Calculated properties

EAM (force field) run on FeCo2Al3 [I4/mmm], I4/mmm order with 56% unlike pairs finished: volume = 13 Å³ per atom
WC run on Fe-langasite Sr3Fe3Si2SbO14, FM configuration finished: volume = 13 Å³ per atom
r2SCAN run on LaMnSi2 [Cmcm] (remark: doubtful: the cell isn't fully relaxed) finished: volume = 19 Å³ per atom; vs experiment: volume 18.86 Å³/atom (293 K, diffraction)
PBEsol run on Pd2AuCuSn4 [P312] finished: volume = 20 Å³ per atom
PBEsol run on hexagonal TiB2 finished: volume = 8 Å³ per atom; vs experiment: volume 8.59 Å³/atom (diffraction)
r2SCAN run on TaNb2VN4 [Pmm2] finished: volume = 10 Å³ per atom
PBEsol run on In3RbNa2BiAs [P3m1] finished: volume = 33 Å³ per atom
PBEsol run on TiV3Co4Ge4 [Pm] finished: volume = 13 Å³ per atom
r2SCAN run on HfVNb2N2 [Amm2] finished: volume = 13 Å³ per atom
PET-OMat-S (machine-learned potential) run on CoCu2 [P-3m1], (0001) biaxial strain, ε = -1.5% finished: volume = 11 Å³ per atom
rev-vdW-DF2 run on MoS2 [P-6m2], (0001) biaxial strain, ε = -1.5% finished: volume = 18 Å³ per atom; vs experiment: unstrained MoS2 (R3m): volume 17.73 Å³/atom (diffraction)
PBEsol run on Zr2CoGe2 [C2/m], at a pressure of 15 GPa finished: volume = 15 Å³ per atom
PET-OMAD-S+D3(BJ) (machine-learned potential) run on BSe [R-3m] finished: volume = 15 Å³ per atom
HSE06 run on TaVW6 [Cmmm] finished: volume = 16 Å³ per atom
PET-OMat-S (machine-learned potential) run on CuCrO4 [Cmcm], -0.8% uniaxial strain along [100] finished: volume = 12 Å³ per atom
PBEsol run on ordered Ni5Se0.5S3.5 [P1] finished: volume = 13 Å³ per atom
rVV10 run on C6H10Cl4N4Pd [P-1], at 1.5 GPa finished: volume = 11 Å³ per atom
HSE06 run on Ag3TlZrS4 [P-43m], +1% biaxial strain in the (001) plane finished: volume = 28 Å³ per atom
SevenNet-l3i5 (machine-learned potential) run on TbCuAs2 [P4/nmm], (001) biaxial strain, ε = -0.75% finished: volume = 19 Å³ per atom; vs experiment: unstrained TbCuAs2 (P4/nmm): volume 18.83 Å³/atom (293 K, diffraction)
WC run on LaLuGeN2O2 [P3m1] finished: volume = 16 Å³ per atom
PBEsol run on ScInGaAlO6 [R3] finished: volume = 10 Å³ per atom
r2SCAN run on InGaAl4N2P4 [Cm] finished: volume = 18 Å³ per atom
MACE-MPA-0 (machine-learned potential) run on Sn5C4O [Immm] finished: volume = 14 Å³ per atom
SevenNet-0 (machine-learned potential) run on Cd5Cu [Cmmm] finished: volume = 20 Å³ per atom